Crystal, Space group, Case, Method, Remark, Result, experiment
orthorhombic InAlPSb, "Pmm2, orthorhombic", under 0.5 GPa pressure, GGA-PBEsol, -, lowest optical-branch frequency at the BZ center (negative for an imaginary mode) 61.94 cm^-1; mean κ_lat (T = 300 K) 17.68 W/m-K; direction-averaged lattice contribution to the thermal conductivity at 300 K with every element isotopically pure 17.81 W/m-K, -
tetragonal Ba4PbTeSe4, "I4/m, tetragonal", -, HSE06 hybrid DFT, -, "theoretical direct gap Eg,dir 2.416 eV", -
SiO2, P6322, -, HSE06 hybrid DFT, -, atomic volume 15.9 Å³/atom, SiO2 (P3121): volume 12.58 Å³/atom (diffraction)
cubic MnRuNiAl, "F-43m, cubic", +2.25% [001] uniaxial strain, GGA-PBEsol, without LO-TO splitting, highest-frequency Γ mode without LO–TO splitting 328 cm^-1, -
orthorhombic GdPd2In, "Immm, orthorhombic", -, MVS, -, magnetic moment per atom 1.84 μB/atom, -
monoclinic Ga2AlAsS3, "Cm, monoclinic", -, SevenNet-0 (machine-learned potential), -, atomic volume 23.1 Å³/atom, -
CaMoN2, P63/mmc, -, SevenNet-0 (machine-learned potential), -, bulk elastic modulus 371 GPa, -
cubic PtZnIn, "F-43m, cubic", -, DFT-LDA, -, atomic volume 18.7 Å³/atom, -